Simulation summary

With PET-OMat-S (machine-learned potential), we obtain for RuRhCo2 [C2/m] (-1% biaxial strain in the (100) plane) an E(ε) − E(0) of 3.581 meV atom⁻¹ and an avg. in-plane stress (+ = tension) of -4.696 GPa.
Calculations on rhombohedral bismuth(III) selenide [R3̄m] ((0001) biaxial strain, ε = -1%) with GFN1-xTB (tight binding) yield an E(ε) − E(0) of 1.206 meV atom⁻¹ and an avg. in-plane stress (+ = tension) of -0.763 GPa.
Calculations on Cu₂GeV [P4/mmm] with DFT (PBEsol) yield a near-Fermi-level density of states (DOS, window half-width ≈ 0.2 eV) of 0.536 states/eV per atom and an average vF of 3.242 10⁵ m/s.
Calculations on N₃Ti₂Zr [I4/mmm] with DFT (PBEsol) yield a lattice parameter a of 3.077 angstrom, a lattice parameter c of 13.01 angstrom, a density ρ of 6.173 g/cm³, an average nearest-neighbor distance of 2.085 angstrom, a minimum first-shell distance around Zr of 2.176 angstrom and a longest center-to-vertex distance in the Zr coordination polyhedron of 2.212 angstrom.
Calculations on YPb3 [Pm-3m] with r2SCAN+SOC (remark: doubtful) yield an average vF of 5.393 10⁵ m/s.
In the lab, unstrained Sb2Te3 (R-3m) shows a volume of 31.24 Å³/atom (diffraction). Calculations on Sb₂Te₃ (antimony(III) telluride) [R3̄m] ((0001) biaxial strain, ε = +1.5%) with DFT-LDA yield a volume per atom of 32 Å³ per atom.
Calculations on INaO₃ [P2₁3] with PBE0@PBE yield a calculated direct band gap of 5.825 eV.
With GFN1-xTB (tight binding), we obtain for MoSSe [P6̄m2] (ε_[112̄0] = +1%, uniaxial) (remark: doubtful: it relaxed to a cell whose proportions differ from the given one's by over 8%) a hole effective mass (harmonic mean over directions) of 1.443 m_0, an E(ε) − E(0) of 0.741 meV atom⁻¹ and a σ (uniaxial, tension positive) of 1.224 GPa.
Calculations on Ti2PdNiSi4 [Pm] (at 1.5 GPa) with r2SCAN meta-GGA yield a near-Fermi-level density of states (DOS, window half-width ≈ 0.2 eV) of 0.385 states/eV per atom.
As measured, SrO (Fm-3m) has a band gap of 5.8 eV. Calculations on rock-salt strontia with WC yield a calculated bandgap energy of 3.2 eV.
Calculations on InLaPb [I4₁md] with r2SCAN meta-GGA yield a volume per atom of 32 Å³ per atom.
Calculations on hcp rhenium (P = 10 GPa) with rSCAN yield a near-Fermi-level density of states (DOS, window half-width ≈ 0.2 eV) of 0.787 states/eV per atom and an average vF of 5.881 10⁵ m/s.
Calculations on GeSi3 [P2/m] (-0.5% uniaxial strain along [100]) with GLLB-SC yield a hole effective mass (harmonic mean over directions) of 0.225 m_0.
When unstrained LiInO2 (tetragonal, I41/amd) is measured, the band gap is 4.0 eV (powder, UV-vis diffuse reflectance). Calculations on LiInO₂ (lithium indium oxide) [I4₁/amd] ((001) biaxial strain, ε = +2.4%) with GLLB-SC yield a calculated bandgap energy of 3.7 eV.
Calculations on InLi₂Sb [P4/mmm] with PET-OMat-S (machine-learned potential) yield a VRH shear modulus G of 18.32 GPa, a modulus of elasticity (Hill average) of 47.08 GPa, an elastic stiffness c11 of 58.74 GPa, an elastic stiffness c12 of 35.58 GPa, an elastic stiffness c13 of 22.24 GPa and an elastic stiffness c33 of 53.93 GPa.
In the lab, unstrained S (octahedral (orthorhombic), Fddd) shows a density of 2.07 g/cm³ (273 K). With PBE+D3(BJ), we obtain for S [P3121] (+1.6% biaxial strain in the (11-20) plane) a lattice parameter a of 4.359 angstrom, a lattice parameter c of 4.481 angstrom, a density ρ of 2.204 g/cm³, an average nearest-neighbor distance of 2.084 angstrom, a minimum first-shell distance around S of 2.084 angstrom and a longest center-to-vertex distance in the S coordination polyhedron of 2.085 angstrom.
With DFT-LDA, we obtain for Mo₃N₂Ta [C2/m] a calculated bandgap energy of 0.0 eV.
With SCAN, we obtain for ordered HgSe₀.₂₅Te₀.₇₅ [P3m1] a volume per atom of 33 Å³ per atom.
Calculations on In₃Li₅O₄ [C2/m] with DFT (PBE) yield a volume per atom of 14 Å³ per atom.
With DFT (PBE), we obtain for Al₁₂Dy₄Mn [Im3̄m] a lattice parameter a of 8.626 angstrom.
Calculations on CaCrO₆Y₂ [R3̄] ((0001) biaxial strain, ε = -1%) with PET-OMat-S (machine-learned potential) yield an E(ε) − E(0) of 2.683 meV atom⁻¹ and an avg. in-plane stress (+ = tension) of -3.254 GPa.
Calculations on BrCl₂Cs₃IK [P4/mmm] with DFT (PBEsol) yield a calculated direct band gap of 4.101 eV.
With DFT (PBEsol), we obtain for Co₂Pt₃Si₁₀ [I4/mmm] (P = 4.5 GPa) a volume per atom of 14 Å³ per atom.
With PBE+U, we obtain for Mn₄O₈SiSn [I4̄m2] a maximum spin magnetic moment on a single atom of 4.590 μB.